Comparing methods with experiment: lattice constant c

Mo5B2P (I4/mcm): calculated: r²SCAN 11.08 Å | measured: 11.07 Å (tetragonal Cr5B3-type (T2 phase), 300 K, powder XRD); 11.076 Å (tetragonal Cr5B3 type, 300 K, powder XRD)
Zr3C2Sn (P63/mmc): calculated: r²SCAN 20.01 Å | measured: 19.876 Å
EuPdGe3 (I4mm): calculated: GGA-PBEsol 9.972 Å | measured: 10.153 Å (BaNiSi3 type)
Na2ThF6 (P321): calculated: HSE 3.841 Å; r²SCAN 3.838 Å | measured: 3.84 Å (β2-Na2ThF6 type); 3.81 Å (β2, hexagonal); 3.827 Å (β2, hexagonal)